Computed values

tungsten carbide (space group P6_3mc)
functional: DFT (PBE)
DOS at the Fermi level: 0.377 states/eV per atom

ordered Sn0.5Si0.5O2 (space group Cmmm), ε_biax = -0.8% in the (100) plane
functional: DFT (PBE)
mean atomic volume: 10.1 Å³/atom

cubic barium titanate, ε_biax = -2% in the (001) plane
functional: PET-OMat-S (machine-learned potential)
remark: without LO-TO splitting
highest phonon wavenumber at q = 0 (without LO–TO splitting): 476 cm-1
measured: unstrained BaTiO3 (tetragonal perovskite, P4mm): highest zone-centre phonon 520 cm⁻¹ (powder, 300 K, Raman spectroscopy)

NaLiNb2S6 (space group R32)
functional: DFT (PBEsol)
density: 3.415 g/cm³
avg. NN distance rNN: 2.444 Å
cell parameter a: 6.521 Å
c-axis lattice parameter: 16.16 Å
mean bond length between the Na site and its 3 nearest neighbours: 2.698 Å

AgLi3Se2 (space group R-3m)
functional: DFT (r2SCAN)
formation energy from the elements: -0.88 eV atom⁻¹

calcium magnesium silicide (space group Pnma), ε_biax = -2.25% in the (001) plane
functional: DFT (PBEsol)
cell parameter a: 7.224 Å
unit-cell parameter b: 4.307 Å
c-axis lattice parameter: 8.350 Å
density: 2.364 g/cm³
avg. NN distance rNN: 2.814 Å
minimum distance from Ca to its nearest neighbors: 3.038 Å
measured: CaMgSi (Pnma): a = 7.441, b = 4.41, c = 8.292 Å (100 K, diffraction, on the paper's own axes)

Pb3HfTi2O9 (space group P-3m1)
functional: MACE-MPA-0 (machine-learned potential)
Voigt–Reuss–Hill shear modulus: 76.63 GPa
Young's modulus E in the Hill approximation: 191.7 GPa
elastic stiffness coefficient c11: 246.0 GPa
elastic stiffness coefficient c12: 87.13 GPa
elastic stiffness coefficient c13: 69.36 GPa
elastic stiffness coefficient c33: 214.8 GPa

MoO2, sheet, +2% biaxial strain in its plane
functional: DFT (PBE)
strain energy Es: 17.65 meV per atom
average in-plane stress (tensile positive): 5.839 N/m

GeSi2O6 (space group C2), uniaxially strained by +2.4% along [100]
functional: DFT (PBEsol)
strain energy Es: 1.293 meV per atom
longitudinal stress in uniaxial tension (+) or compression (−): 1.406 GPa

ZnHgI4 (space group P-4m2)
functional: PBE+D3(BJ)
mean atomic volume: 37.8 Å³/atom

PbHgZnS3 (space group P3m1)
functional: PBE0@PBE
computed band gap: 2.27 eV

Ta5Nb5Si6 (space group I-4)
functional: MACE-MPA-0 (machine-learned potential)
lowest zone-centre optic mode frequency (negative when imaginary): 104.9 cm-1

hexagonal perovskite cesium magnesium chloride, ε_biax = -1.2% in the (0001) plane
functional: DFT (PBE)
computed band gap: 5.17 eV
measured: unstrained CsMgCl3 (P63/mmc): band gap 8.5 eV

ZrSn3Se8 (space group P-3m1)
functional: DFT (LDA)
computed band gap: 0.20 eV

NbWMo (space group Fmm2), ε_biax = +1.2% in the (001) plane
functional: DFT (PBEsol)
near-Fermi-level density of states (DOS, window half-width ≈ 0.2 eV): 0.489 states/eV per atom
⟨vF⟩: 7.911 10⁵ m/s
strain energy Es: 5.316 meV per atom
average in-plane stress (tensile positive): 4.691 GPa

LiNiAl2 (space group Fm-3m), using the LiIrAl2 cell parameters
functional: DFT (PBEsol)
near-Fermi-level density of states (DOS, window half-width ≈ 0.2 eV): 0.262 states/eV per atom
⟨vF⟩: 9.149 10⁵ m/s
largest local spin magnetic moment μ_spin: 0.000 μB